rock salt niobium(IV) carbide (Fm$\bar{3}$m) by DFT-LDA (remark: doubtful: the pseudopotential, basis or grid may have caused an error) => average volume per atom 11 Å³ per atom [experimental value: volume 11.16 Å³/atom (diffraction)]
LaTiNO$_2$ (I2$_1$2$_1$2$_1$) by DFT (PBEsol) => average volume per atom 12 Å³ per atom
GaAlAs$_2$ (P3m1) by CHGNet 0.3.0 (machine-learned potential) => average volume per atom 24 Å³ per atom
chromium monophosphide (CrP) (P6$_3$/mmc) by DFT (PBE) => average volume per atom 12 Å³ per atom [experimental value: CrP (Pnma): volume 12.47 Å³/atom (diffraction)]
HfTaC$_2$ (Cm), under biaxial strain of -3% in the (001) plane by r2SCAN meta-GGA => average volume per atom 11 Å³ per atom
B2 rhodium aluminide (Pm$\bar{3}$m) by DFT (PBEsol) => average volume per atom 13 Å³ per atom
RhCo2Ni (Pmm2) by DFT (PBE) => average volume per atom 12 Å³ per atom
Mn$_6$O (P$\bar{3}$1m) by CHGNet 0.3.0 (machine-learned potential) (remark: doubtful: it relaxed to a cell whose proportions differ from the given one's by over 8%) => average volume per atom 10 Å³ per atom